{"compound": "cubic BaCl2", "space_group": "Fm-3m, no. 225", "method": "GW (G₀W₀@PBE)", "calculated E_g [eV]": 7.88}
{"compound": "B1 CaS", "system": "-0.8% biaxial strain in the (111) plane", "method": "HSE06 hybrid DFT", "calculated E_g [eV]": 3.31, "observed": "unstrained CaS (Fm-3m): band gap = 4.43 eV"}
{"compound": "cubic Li3Bi", "method": "SevenNet-0 (machine-learned potential)", "V/N [Å3/atom]": 18.8}
{"compound": "CsCl-type ZrRu", "method": "AM05", "elastic modulus C44 [GPa]": 69.95, "Drude plasma energy ħω_p averaged over directions [eV]": 4.974, "direction-averaged resistivity scaling figure of merit (ρ_0λ) [10⁻¹⁶ Ω m²]": 15.66, "Poisson's ratio ν_H in the Hill approximation": 0.308, "longitudinal wave velocity of the polycrystalline aggregate [km/s]": 5.761, "transverse sound velocity v_t of the polycrystalline aggregate [km/s]": 3.032}